With r²SCAN, we obtain for AlAs₄Ga₂In (space group I4̄2m, #121) an a of 5.780 Å and a lattice parameter c of 11.54 Å.

Calculations on Bi₄MgO₈ (space group P1̄, #2) with r²SCAN yield an a of 6.262 Å, a unit-cell parameter b of 6.270 Å and a lattice parameter c of 6.453 Å.

Calculations on Ga substituting for Ge in WMoGeSi3 (space group Cmcm) (25% Ga) with r²SCAN yield an a of 4.566 Å, a unit-cell parameter b of 7.932 Å, a lattice parameter c of 9.143 Å, an average bond length at the dopant site (10 nearest neighbors) of 2.650 Å and a relative variation of the volume per atom of 0.011 %.

With r²SCAN, we obtain for an Al dopant on a Ni site (Al(Ni)) in HfNi₂Si₂ (space group I4/mmm, #139) (substituted fraction x = 1/10) an a of 3.706 Å, a lattice parameter c of 9.814 Å, an average bond length at the dopant site (4 nearest neighbors) of 2.402 Å and a relative variation of the volume per atom of 1.326 %.

With rev-vdW-DF2, we obtain for a vanadium dopant on a Nb site (next to 3 Se and 3 Te) in NbSe₂Te₂W (space group P3m1, #156) (dopant: V, 16.7%) an a of 3.481 Å, a lattice parameter c of 26.98 Å, an average bond length at the dopant site (6 nearest neighbors) of 2.625 Å and a relative variation of the volume per atom of -0.556 %.

With r²SCAN, we obtain for AgSi₂Zr (space group P4/nmm, #129) an a of 3.788 Å, a lattice parameter c of 9.481 Å, a mass per unit volume of 6.232 g/cm³, an average nearest-neighbor distance of 2.704 Å and a mean separation ⟨d⟩ between silicon and its 8 closest neighbors of 2.743 Å.

With r²SCAN, we obtain for a Ru dopant on a Fe site (Ru(Fe)) (site 2 of 2) in Fe₂O₆SnTl (space group R3, #146) (substituted fraction x = 1/8) (remark: doubtful) an a of 5.384 Å, a lattice parameter c of 14.07 Å, an average bond length at the dopant site (6 nearest neighbors) of 2.051 Å and a relative variation of the volume per atom of -0.008 %.

With r²SCAN, we obtain for an Y dopant on a Nb site (Y(Nb)) (6-fold site) in B₂Nb₃ (space group P4/mbm, #127) (substituted fraction x = 1/18) an a of 6.244 Å, a lattice parameter c of 3.320 Å, an average bond length at the dopant site (6 nearest neighbors) of 2.576 Å and a relative variation of the volume per atom of 1.954 %.

Calculations on Hg₂S₄Si (space group I4̄, #82) with GGA-PBEsol yield an a of 5.392 Å and a lattice parameter c of 10.81 Å.

Measurements on RhP2 (P21/c) find a = 5.74, b = 5.79, c = 5.83 Å (powder, on the paper's own axes) and a density of 6.119 g/cm³ (x-ray). Calculations on arsenopyrite-type RhP2 (space group P21/c) with r²SCAN yield an a of 5.766 Å, a unit-cell parameter b of 5.810 Å, a lattice parameter c of 5.858 Å, a mass per unit volume of 6.039 g/cm³, an average nearest-neighbor distance of 2.252 Å and a conventional-cell β of 112.5 deg.

Calculations on Hf₃S₂Se₆Zr (space group P3m1, #156) with r2SCAN+D3(BJ) yield an a of 3.730 Å and a lattice parameter c of 24.46 Å.

Calculations on HfZr2NbZn8 (space group Cm) with r²SCAN yield an a of 8.877 Å, a unit-cell parameter b of 5.125 Å and a lattice parameter c of 8.913 Å.

With r²SCAN, we obtain for a Hf dopant on a Sc site (Hf(Sc)) in O₆Ra₂SbSc (space group Fm3̄m, #225) (substituted fraction x = 1/4) an a of 8.369 Å, an average bond length at the dopant site (6 nearest neighbors) of 2.096 Å and a relative variation of the volume per atom of 1.635 %.

With r²SCAN, we obtain for a Cs dopant on a K site (Cs(K)) in BrF₄K (space group I4/mcm, #140) (substituted fraction x = 1/4) an a of 6.330 Å, a lattice parameter c of 11.26 Å, an average bond length at the dopant site (8 nearest neighbors) of 2.969 Å and a relative variation of the volume per atom of 7.188 %.

Calculations on Pb₄Se₂SnTe₃ (space group Cm, #8) with r²SCAN yield an a of 15.11 Å, a unit-cell parameter b of 4.499 Å and a lattice parameter c of 11.02 Å.

With r2SCAN+D3(BJ), we obtain for Sb substituting for Te (site 4 of 4) in HfZr3Se4Te4 (space group Cm) (12.5% Sb) an a of 26.86 Å, a unit-cell parameter b of 3.855 Å, a lattice parameter c of 6.683 Å, an average bond length at the dopant site (3 nearest neighbors) of 2.908 Å and a relative variation of the volume per atom of -1.304 %.